How well do first-principles methods describe C5H11NO2 (P21/c)?

Volume: calculated: r2SCAN+rVV10 8.1 Å³/atom; r2SCAN+D3(BJ)-ATM 8.346 Å³/atom; HSE06+D3(BJ) 8.571 Å³/atom; rVV10 8.213 Å³/atom; r2SCAN+D3(BJ) 8.222 Å³/atom | lab: 8.79 Å³/atom (100 K, diffraction)